BiSbI6, sheet
functional: DFT (LDA)
conduction band minimum below the vacuum level: 4.1 eV

B$_{5}$InP$_{6}$ (space group Amm2)
functional: DFT-r2SCAN
density of states within about 0.4 eV of the Fermi energy: 0.090 states/eV per atom

rutile TaO2 (space group P42/mnm), +0.5% biaxial strain in the (001) plane
functional: DFT-PBE
theoretical band-gap energy: 0.0 eV
measured: TaO2 (P42/mnm): band gap 0.3 eV (film, spectroscopic ellipsometry)

O$_{8}$SiZr$_{3}$ (space group P2/m)
functional: DFT-r2SCAN
mean bond length between the Zr site and its 6 nearest neighbours: 2.093 angstrom

FeMnTi$_{2}$ (space group P4/mmm)
functional: RPBE
magnetic moment per atom: 0.1 μB per atom

AlCCrNb (space group P6$_{3}$mc)
functional: MACE-MPA-0 (machine-learned potential)
remark: without LO-TO splitting
highest optical phonon frequency at Γ: 539 cm^-1

Al$_{2}$As$_{2}$In$_{2}$PSb (space group Pm)
functional: DFT-r2SCAN
theoretical E$_{g}$^dir: 0.734 eV

β-Li3PO4 (space group Pmn21), +1.5% biaxial strain in the (100) plane, other dimensions held
functional: HSE06@PBE
theoretical E$_{g}$^dir: 7.576 eV
measured: unstrained Li3PO4 (γ, Pnma): band gap 8.0 eV (single crystal)

wurtzite cadmium(II) telluride (space group P6$_{3}$mc)
functional: MACE-MPA-0 (machine-learned potential)
cell volume per atom: 37 Å³/atom
measured: CdTe (F-43m): volume 34.01 Å³/atom (diffraction)

Cd$_{3}$Mg$_{3}$S$_{5}$Se (space group P3m1)
functional: DFT-PBEsol
theoretical band-gap energy: 1.6 eV

In4GaBN6 (space group Cm)
functional: GFN1-xTB (tight binding)
G$_{Hill}$: 44.81 GPa
E$_{VRH}$: 117.4 GPa
polycrystalline Poisson's ratio ν (Hill average): 0.310
polycrystalline longitudinal elastic wave velocity v$_{l}$: 5.151 km/s
transverse elastic wave velocity in the polycrystal: 2.704 km/s
Debye temperature derived from elastic moduli: 372.8 K

WMo2 (space group Fmmm)
functional: DFT-PBEsol
longest W–X distance (X = first-shell neighbor): 2.724 angstrom

MgPb$_{4}$S$_{3}$Se$_{2}$ (space group Cm), [001]–[010] shear strain: +3%
functional: DFT-PBEsol
direction-averaged hole mass m$_{h}$ (harmonic mean): 0.211 m0

CdO$_{2}$Sn (space group Cm)
functional: SevenNet-0+D3(BJ) (machine-learned potential)
formation energy: -1.2 eV per atom

ZrWC (space group P3m1), -2.25% biaxial strain in the (11-20) plane, other dimensions held
functional: CHGNet 0.3.0 (machine-learned potential)
E(ε) − E(0): 22.46 meV per atom
mean in-plane stress (negative in compression): -11.07 GPa

Sn2PtSe6 (space group P-3m1)
functional: PBE+D3(BJ)
cell volume per atom: 23 Å³/atom

6H-carborundum (space group P6$_{3}$mc), ε$_{biax}$ = -1% in the (0001) plane
functional: HSE06@PBE
theoretical E$_{g}$^dir: 4.148 eV
measured: unstrained SiC (3C, F-43m): smallest direct gap 6.0 eV (298 K)

AgPtSn$_{2}$ (space group P$\bar{3}$m1), cell parameters taken from PtCuSn$_{2}$
functional: DFT-PBE
remark: without LO-TO splitting
highest optical phonon frequency at Γ: 248 cm^-1

NbSi$_{4}$Ta$_{3}$ (space group Pmmm)
functional: DFT (LDA)
remark: doubtful: it includes the strain energy of another functional's geometry
formation energy: -0.3 eV per atom

In4GaAl2P7 (space group R3m), -3% uniaxial strain along [0001]
functional: DFT-PBEsol
theoretical E$_{g}$^dir: 0.822 eV

CsNiO$_{8}$Si$_{3}$ (space group C2)
functional: DFT-r2SCAN
magnetic moment per atom: 0.0 μB per atom

MnO$_{8}$Pb$_{2}$Sn$_{2}$ (space group P2$_{1}$/m)
functional: PBE+U
cell volume per atom: 16 Å³/atom

spinel LiO$_{4}$Ti$_{2}$, (001)-plane biaxial strain: +4.5%, cell clamped out of plane
functional: DFT-PBEsol
theoretical band-gap energy: 0.0 eV

WNb2 (space group P-3m1)
functional: DFT (LDA)
remark: without LO-TO splitting
highest optical phonon frequency at Γ: 226 cm^-1